{"compound": "Mg2Mo3O8", "space_group": "R3m, No. 160", "method": "DFT-r2SCAN", "volume [Å³/atom]": 11, "experiment": "Mg2Mo3O8 (P63mc): volume 10.93 Å³/atom (293 K, diffraction)"}
{"compound": "RbPbSnTe2Cl", "space_group": "Pmn2_1, No. 31", "method": "DFT-HSE06", "E_hull (compound itself excluded from the hull) [meV/atom]": 37}
{"compound": "Rb4TiO4", "space_group": "P-1, No. 2", "method": "DFT-r2SCAN", "volume [Å³/atom]": 21}
{"compound": "Ba3La4O9", "space_group": "P-3m1, No. 164", "method": "DFT-r2SCAN", "ρ [g/cm^3]": 6.32, "E_hull (compound itself excluded from the hull) [meV/atom]": 14, "cohesive energy per atom [eV per atom]": 6.29}
{"compound": "Ti2Pt3Al8", "space_group": "P4/mmm, No. 123", "method": "DFT-r2SCAN", "volume [Å³/atom]": 17}
{"compound": "Pd2MnSn", "space_group": "Fm-3m, No. 225", "method": "DFT-r2SCAN", "net spin moment [Bohr magnetons per atom]": 1.1, "experiment": "saturation moment per atom 1.06 μB (L21, spontaneous magnetisation at 4.2 or 5 K)"}
{"compound": "WS2 with Nb impurities at 10^20.7 cm⁻³, grown at 700 °C under conditions corresponding to 1 on a scale from anion-poor (0) to anion-rich (1)", "method": "r2SCAN", "remark": "an upper limit", "log10 of the compensating charge concentration in cm⁻³": 12}
{"compound": "ZrW2", "space_group": "Fd-3m, No. 227", "method": "DFT-PBE", "ΔHf [eV per atom]": -0.1}
{"compound": "CuAlTe2", "space_group": "I-42d, No. 122", "method": "r2SCAN+rVV10", "ΔHf [eV per atom]": -0.4}
{"compound": "RaNi2As2", "space_group": "I4/mmm", "system": "(101) surface, no spin", "method": "DFT-r2SCAN", "work function [eV]": 4.0}
{"compound": "TaVO5", "space_group": "P4/n, No. 85", "method": "DFT-r2SCAN", "ρ [g/cm^3]": 5.70, "E_hull (compound itself excluded from the hull) [meV/atom]": 26, "cohesive energy per atom [eV per atom]": 6.64}
{"compound": "CaZnSi", "space_group": "P-6m2, No. 187", "method": "DFT-r2SCAN", "ΔHf [eV per atom]": -0.5}